Q: What does PBEsol give for the SnPbSTe (010) surface (space group Cm) (6.4 Å film)?
A: The calculated band gap is 0.4 eV.

Task: estimate the MS1 result for Tl_Al in SnAl3Sr2 (space group R-3m) (1 in 12).
Answer: density of states within about 0.4 eV of the Fermi level 0.400 states/eV per atom

Q: What does mTASK give for the lead(IV) sulfide (010) surface (space group Pnnm) (10.5 Å film)?
A: The electron affinity is 2.4 eV.

Q: What does HSE06 give for the PdRuP (110) surface (space group F-43m) (7.8 Å film) (remark: doubtful: it includes the strain energy of another functional's geometry)?
A: The surface energy is 1.6 J/m².

Experimentally, undoped CaMoO4 (I41/a) has a band gap of 4.76 eV (single crystal, optical absorption edge).
Q: What does LDA give for W_Ca in scheelite-type calcium molybdate (space group I41/a) (1 in 4) (remark: doubtful: the moment doesn't fit the electron count, so bands are partly filled on this k-mesh)?
A: The calculated widest gap near the Fermi level is 2.107 eV and the calculated gap between filled and empty levels is 0.000 eV.

Q: What does HSE06 give for the MoNi2Ge3 (110) surface (space group Pmc21) (9.8 Å film)?
A: The density of states within about 0.2 eV of the Fermi level is 0.307 states/eV per atom.

Q: What does PBEsol give for ZnMg4Se5 (space group I-4m2)?
A: The volume is 25 Å³ per atom.

Task: estimate the PBEsol result for the InZr2 (001) surface (space group C2/m) (20.7 Å film).
Answer: density of states within about 0.2 eV of the Fermi level 0.892 states/eV per atom

Q: What does r2SCAN give for Ti_Ta^{0} in CoTa2Ti2 (space group I4/mmm) (25-atom cell) (remark: doubtful)?
A: The net spin moment of the cell is 0.838 μB.

Task: estimate the r2SCAN result for the (110) surface of TaMn2Ge (space group Fm-3m) (6.2 Å film).
Answer: density of states within about 0.2 eV of the Fermi level 0.495 states/eV per atom, spin polarisation near the Fermi level -5.06 % and largest spin moment on one atom 3.663 μB

Q: What does EAM (force field) give for Pd2Co3Fe (space group P3m1) (remark: without LO-TO splitting)?
A: The highest zone-center phonon is 287 cm⁻¹.

Q: What does PBEsol give for Mn2Au3Al (space group P4mm)?
A: The density of states within about 0.4 eV of the Fermi level is 0.573 states/eV per atom, the spin polarisation near the Fermi level is -45.10 % and the largest spin moment on one atom is 3.934 μB.

Q: What does HISS give for the Al3In2P3Sb2 (11-20) surface (space group R3m) (6.2 Å film)?
A: The electron affinity is 4.6 eV.

Q: What does HSE06 give for InRh2VNb (space group I4mm)?
A: The volume is 16 Å³ per atom.

Task: estimate the PBEsol result for Sn2Ti3N5 (space group C2/m).
Answer: volume 12 Å³ per atom

Q: What does HSE06 give for the (100) surface of KCuO2 (space group Cmcm) (8.9 Å film)?
A: The calculated smallest direct gap is 2.877 eV.